Calculated properties

When Te-site As ($\mathrm{As_{Te}}$) in Ag$_{2}$SnSe$_{2}$Te in Cm, no. 8 (1 of 6 replaced) is calculated with HSE06, the computed largest spacing between adjacent energy levels near the Fermi level is 0.724 eV and the computed energy gap between occupied and unoccupied states is 0.000 eV.
We ran evGW0@r2SCAN on a neutral O interstitial in Sc3In3Al2N8 in P3m1 (32-atom cell) and found that its computed largest spacing between adjacent energy levels near the Fermi level is 2.503 eV and its computed energy gap between occupied and unoccupied states is 2.503 eV.
We ran HSE06 on Mg substituting for Ti in Ruddlesden–Popper Sr3Ti2O7 in I4/mmm (1 in 8) and found that its computed largest spacing between adjacent energy levels near the Fermi level is 2.315 eV, its computed energy gap between occupied and unoccupied states is 1.053 eV, its total spin moment m$_{s}$ of the cell is 2 μ_B and its max. atomic spin moment m$_{s}$ is 0.465 μ_B. When undoped Sr3Ti2O7 (I4/mmm) is measured, the optical gap is 3.22 eV (taken as an indirect gap, at an unstated temperature, by photocurrent spectroscopy).
We ran LDA on Ti-site Ga ($\mathrm{Ga_{Ti}}$) in ordered inverse spinel Zn$_{2}$TiO$_{4}$ (1 of 4 replaced) and found that its computed largest spacing between adjacent energy levels near the Fermi level is 2.234 eV and its computed energy gap between occupied and unoccupied states is 0.000 eV. In experiments on undoped Zn2TiO4 (cubic inverse spinel, Fd-3m), the optical gap is 3.56 eV (direct Tauc plot, phase assigned within multiphase powder, diffuse reflectance Tauc plot).